Computed values

TiZnGa2 in P4/mmm
functional: MACE-MPA-0 (machine-learned potential)
formation energy: -0.39 eV per atom

AuSbSn in F-43m
functional: PET-OMAD-S (machine-learned potential)
lowest optical phonon at the zone centre (negative if imaginary): 91.65 cm⁻¹

BeZn2CdSeTe3 in Pm, pressure: 8 GPa
functional: r2SCAN+D3(BJ)
volume: 23.7 Å³ per atom

zircon LuVO4, (001) biaxial strain, ε = +2.4%
functional: r2SCAN meta-GGA
calculated smallest direct gap: 3.358 eV
experiment: unstrained LuVO4 (I41/amd): band gap 3.8 eV (single crystal)

Ag2CS3 in P21/m
functional: DFT-LDA
remark: doubtful: it includes the strain energy of another functional's geometry
formation energy: 0.12 eV per atom

LaTiIr2Ga in I-4m2
functional: r2SCAN meta-GGA
phonon-limited resistivity at 300 K: 58.9 μΩ cm

Sc2Ti2SiGe in Imma
functional: vdW-DF3-opt2
formation energy: -0.74 eV per atom

W4MoC4 in I4/m
functional: SCAN+rVV10
volume: 10.9 Å³ per atom

GaAlN2 in I-42d, +1.6% biaxial strain in the (100) plane
functional: DFT (PBEsol)
energy relative to the unstrained cell: 4.168 meV/atom
mean in-plane stress, positive in tension: 3.975 GPa

WIr5Al4 in P4/mmm
functional: BEEF-vdW
formation energy: -0.80 eV per atom

SbInO3 in Pnma
functional: r2SCAN meta-GGA
formation energy: -1.50 eV per atom

IrPS in P213, under uniaxial strain of +2.4% in the [001] direction
functional: MS0
energy relative to the unstrained cell: 11.61 meV/atom
uniaxial stress, positive in tension: 10.33 GPa

Hf3Se2 in I4/mmm
functional: r2SCAN+D3(BJ)
volume: 21.0 Å³ per atom

La2OSeF2 in R-3m
functional: M08-SO
calculated smallest direct gap: 5.441 eV

In3Al2Ga2SbAs6 in Cm
functional: HSE06 hybrid DFT
calculated band gap: 0.70 eV

AuGeAs in P3m1
functional: DFT (PBEsol)
lowest optical phonon at the zone centre (negative if imaginary): 106.0 cm⁻¹

D022 VAl3 in I4/mmm
functional: PBEsol+DMFT
largest lasting moment of a d shell in the paramagnet: 0.165 μB
largest instantaneous moment of a d shell: 1.844 μB
mass enhancement of the quasiparticles: 1.254

SrZrRh2 in P4/mmm
functional: DFT (PBEsol)
volume: 19.7 Å³ per atom

Mo2Ge3 in I4/mmm
functional: DFT (PBEsol)
bulk modulus: 186 GPa

BaCdTe2 in I-4m2
functional: SevenNet-l3i5 (machine-learned potential)
formation energy: -1.07 eV per atom

Al4P3As in P-4m2, (001) biaxial strain, ε = +1%
functional: r2SCAN meta-GGA
lowest optical phonon at the zone centre (negative if imaginary): 104.6 cm⁻¹

Cd2Y6Ga3Si in I4mm
functional: r2SCAN meta-GGA
remark: without LO-TO splitting
highest zone-center phonon: 235 cm⁻¹

In3AlSb2As2 in C2, pressure: 2 GPa
functional: r2SCAN meta-GGA
lowest optical phonon at the zone centre (negative if imaginary): 48.30 cm⁻¹

kesterite Cu2ZnSnSe4 in I-4, -1% uniaxial strain along [001]
functional: DFT (PBEsol)
remark: without LO-TO splitting
highest zone-center phonon: 222 cm⁻¹
experiment: unstrained Cu2ZnSnSe4 (I-4): highest zone-centre phonon 236 cm⁻¹ (powder, Raman)